Simulation summary

When SiS2 (space group P21/c) is calculated with vdW-DF-cx, the atomic volume is 22.6 Å³ per atom. In experiments on SiS2 (I-42d), the volume is 21.34 Å³/atom (diffraction). When 1T'-tantalum ditelluride is calculated with optB86b-vdW, the atomic volume is 26.3 Å³ per atom. Measurements on it find a volume of 26.32 Å³/atom (diffraction). When NaNb$_{2}$CS$_{2}$ (space group #164) is calculated with DFT (r2SCAN), the atomic volume is 15.6 Å³ per atom. We ran DFT (r2SCAN) on BaBeCl$_{4}$ (space group #88) and found that its atomic volume is 25.6 Å³ per atom. When antifluorite K2Se (space group Fm-3m) is calculated with DFT (r2SCAN), the atomic volume is 37.8 Å³ per atom. Measurements on K2Se (Fm-3m) find a volume of 37.69 Å³/atom (diffraction). When KCa4Ta3S12 (space group I-42d) is calculated with DFT (r2SCAN), the atomic volume is 27.5 Å³ per atom. When LaZn$_{2}$In$_{4}$ (space group #65) is calculated with DFT (PBEsol), the atomic volume is 22.9 Å³ per atom. When BaZn$_{2}$V$_{2}$O$_{8}$ (space group #147) is calculated with DFT (r2SCAN), the atomic volume is 16.7 Å³ per atom.